First-principles data

Crystal, Symmetry, Case, Method, Remark, ω_max(Γ) [cm^-1], experiment
ScTl2GaSe4, "P2/m, No. 10", -, PET-OMat-S (machine-learned potential), without LO-TO splitting, 245, -
KScO2, "I4_1/amd, No. 141", -, PBEsol, without LO-TO splitting, 530, -
FeCo2Ni, "P4/mmm, No. 123", -, PBEsol, without LO-TO splitting, 289, -
ordered In0.5Ga0.5Se, -, 2D slab, LDA, without LO-TO splitting, 277, -
AuAg2PdIn, "R3m, No. 160", -, SevenNet-l3i5 (machine-learned potential), without LO-TO splitting, 183, -
Zn7S4Se3, R3m, -, Stillinger-Weber (force field), without LO-TO splitting, 459, -
Al5PAs3Sb, "Cm, No. 8", -, PET-MAD-S 1.6 (machine-learned potential), without LO-TO splitting, 402, -
InTe, "P6_3/mmc, No. 194", -, PBEsol+D3(BJ), without LO-TO splitting, 217, -
ordered Ge0.75Si0.25, "P3m1, No. 156", (0001) plane strained biaxially by +0.75%, r2SCAN, without LO-TO splitting, 403, -
Li2ThN2, "P-3, No. 147", pressure: 6 GPa, PBEsol, without LO-TO splitting, 596, -
cubic SrTiO3, "Pm-3m, No. 221", (110) plane strained biaxially by +1.6%, PET-OMAD-S (machine-learned potential), without LO-TO splitting, 514, "unstrained SrTiO3 (cubic perovskite, Pm-3m): highest zone-centre phonon 546 cm⁻¹ (earlier experimental reports)"
ZrSiC2, "P6_3mc, No. 186", -, PET-OMat-S+D3(BJ) (machine-learned potential), without LO-TO splitting, 798, -
LiLaGeP2, "Pmmm, No. 47", -, PET-OMat-S (machine-learned potential), without LO-TO splitting, 341, -
KP2, "Fd-3m, No. 227", -, SevenNet-0 (machine-learned potential), without LO-TO splitting, 208, -
LiScBi2O7, "C2, No. 5", -, LDA, without LO-TO splitting, 617, -
ordered Hg0.5Zn0.5Te, "P3m1, No. 156", -, MACE-MPA-0+D3(BJ) (machine-learned potential), without LO-TO splitting, 168, -
1T-NbS2, -, -, LDA, without LO-TO splitting, 408, "NbS2 (3-layer polytype, R3m): highest zone-centre phonon 450 cm⁻¹ (Raman spectroscopy)"
wurtzite InAs, -, -, rSCAN, without LO-TO splitting, 213, "InAs (P63mc): highest zone-centre phonon 217.2 cm⁻¹ (nanostructure, 78 K, Raman scattering)"
LiScTe2, "R-3m, No. 166", -, PBEsol, without LO-TO splitting, 264, -
CaGaGeH, P3m1, "+2% biaxial strain in the (0001) plane, other dimensions held", LDA, without LO-TO splitting, 1223, -
ordered ZnSe0.5Te0.5, "R3m, No. 160", (0001) plane strained biaxially by +0.5%, LDA, without LO-TO splitting, 230, -
rock-salt SnTe, -, -, PBEsol, without LO-TO splitting, 31, "zone-centre TO phonon 3.2 meV, or 25.8 cm⁻¹ (rock salt, 4 K)"
orthorhombic Ca2Si, -, uniaxial strain ∥ [010]: -2%, PBEsol, without LO-TO splitting, 266, -
Sn3Ge, P-4m2, -2.4% biaxial strain in the (001) plane, PW91, without LO-TO splitting, 208, -
Zn2Cd2SeTe3, "R3m, No. 160", -, PET-MAD-S 1.6 (machine-learned potential), without LO-TO splitting, 214, -
Sc3AlO6, "R32, No. 155", -, SevenNet-l3i5 (machine-learned potential), without LO-TO splitting, 680, -
SrCa2F6, "I4/mmm, No. 139", (001) plane strained biaxially by +2%, r²SCAN+D3(BJ), without LO-TO splitting, 404, -
ordered GaTe0.5Se0.5, "P-6m2, No. 187", -, PET-OMat-S+D3(BJ) (machine-learned potential), without LO-TO splitting, 288, -
HfSi5C6, "P3m1, No. 156", -, PET-OMAD-S (machine-learned potential), without LO-TO splitting, 886, -
Sb2SeTe2, -, 2D slab, PBEsol, without LO-TO splitting, 187, -
EuGeP2, P3m1, -, PET-OMat-S (machine-learned potential), without LO-TO splitting, 370, -
BaCd2PAs, "P4mm, No. 99", -, PET-MAD-S 1.6 (machine-learned potential), without LO-TO splitting, 269, -